First-principles data

| Crystal | Symmetry | Case | lab value | Method | Result |
|---|---|---|---|---|---|
| Rb2Si4O9 | P21/m, No. 11 | - | - | r2SCAN meta-GGA | average volume per atom 18 Å³ per atom |
| HgV2O6 | C2/m, No. 12 | - | - | r2SCAN+D4 | bulk modulus B 70 GPa |
| Y8Pt8O27 | Pmm2, No. 25 | - | - | r2SCAN meta-GGA | average volume per atom 12 Å³ per atom |
| Li3CuS8 | C2/m, No. 12 | - | - | r2SCAN meta-GGA | average volume per atom 17 Å³ per atom |
| As2SeS2 | C2/m, No. 12 | - | - | r2SCAN+rVV10 | theoretical density 4.26 g/cm³; energy relative to the most stable decomposition products 47 meV/atom; E_coh per atom 3.12 eV atom⁻¹ |
| Bi2Cu3PdO7 | P2/m, No. 10 | - | - | r2SCAN meta-GGA | maximum local moment m_max 0.57 μ_B; volume magnetization μ_0M 0.00 T; energy of the lowest non-ferromagnetic order relative to the ferromagnetic state -58 meV per magnetic atom |
| Sr2Bi2O7 | Imma | - | - | r2SCAN meta-GGA | rigidity modulus 65 GPa; Young's modulus E 165 GPa |
| MgMnNi4Ge2 | Fd-3m, No. 227 | - | - | r2SCAN, Reuss's bound at 300 K | bulk modulus (Reuss bound) at 300 K calculated with r²SCAN 142.1 GPa |
| NbCo | Pm-3m, No. 221 | - | - | r2SCAN, at 300 K with vibrations | r2SCAN volume at 300 K including vibrational effects 14.72 Å³ per atom |
| BaPbHfTiS6 | P21/m, No. 11 | - | - | r2SCAN meta-GGA | theoretical density 5.47 g/cm³; energy relative to the most stable decomposition products 30 meV/atom; E_coh per atom 4.99 eV atom⁻¹ |
| RuVO4 | I41md, No. 109 | - | - | r2SCAN meta-GGA | maximum local moment m_max 0.92 μ_B; volume magnetization μ_0M 0.19 T; magnitude of the spin polarization at the Fermi level 96 %; energy of the lowest non-ferromagnetic order relative to the ferromagnetic state -15 meV per magnetic atom |
| η-Ti3Cu3O | - | - | - | r2SCAN meta-GGA | maximum local moment m_max 0.26 μ_B; volume magnetization μ_0M 0.19 T; magnitude of the spin polarization at the Fermi level 13 %; energy of the lowest non-ferromagnetic order relative to the ferromagnetic state 12 meV per magnetic atom |
| BaScSb | P4/nmm, No. 129 | - | - | r2SCAN+rVV10 | theoretical density 5.15 g/cm³; energy relative to the most stable decomposition products 62 meV/atom; E_coh per atom 4.06 eV atom⁻¹; total DOS at the Fermi energy 0.57 per eV per atom |
| CuBeO2 | P42/mmc, No. 131 | temperature: 300, grain: 20 | - | r2SCAN+U | four-phonon contribution to the total scattering rate of heat-carrying phonons at 300 K (BTE, r2SCAN+U) 3.8 %; r2SCAN+U BTE phonon MFP at 50% thermal conductivity accumulation at 300 K 67.1 nm |
| (010)-oriented Cu3Al4Si4 surface | Ibam, No. 72 | - | - | DFT (PBEsol) | E_surf 1.0 J m⁻² |
| LiBe2AlS4 | Pmn21, No. 31 | - | - | r2SCAN meta-GGA | magnetic moment per atom 0.0 μB per atom |
| YPt2B2C | I4/mmm, No. 139 | - | - | r2SCAN meta-GGA | rigidity modulus 89 GPa; Young's modulus E 236 GPa |
| Al2CrV3O12 | C2/m | - | - | derived from displacements and Berry phases for the dielectric response (r2SCAN+U) | lowest polar transverse optical phonon frequency ω_TO 159 cm⁻¹ |
| ZnCo3Te4 | P-43m | - | - | HSE06, on the structure from r2SCAN | optical dielectric constant ε_∞ calculated with HSE06 7.83 |
| RuS2 | Pnnm, No. 58 | - | RuS2 (pyrite, Pa-3): band gap = 1.25 eV (n-type) | HSE06 hybrid DFT | calculated band gap E_g 1.7 eV |
| ReSeS | P-1, No. 2 | - | ReSeS (alloy, P-1): optical gap = 1.39 eV (exciton peak in optical absorption) | HSE06 hybrid DFT | calculated lowest direct bandgap 1.06 eV |
| Li3Cu3In6Sn2S14 | P1 | - | - | r2SCAN+rVV10 | calculated band gap E_g 1.2 eV |
| Ca2Ge3O8 | R-3m | - | - | HSE06 hybrid DFT | magnetic moment per atom 0.0 μB per atom |
| Hf2Os3IrZn2 | Pn-3m, No. 224 | - | - | r2SCAN meta-GGA | theoretical density 16.84 g/cm³; energy relative to the most stable decomposition products 256 meV/atom; E_coh per atom 6.15 eV atom⁻¹; total DOS at the Fermi energy 0.97 per eV per atom |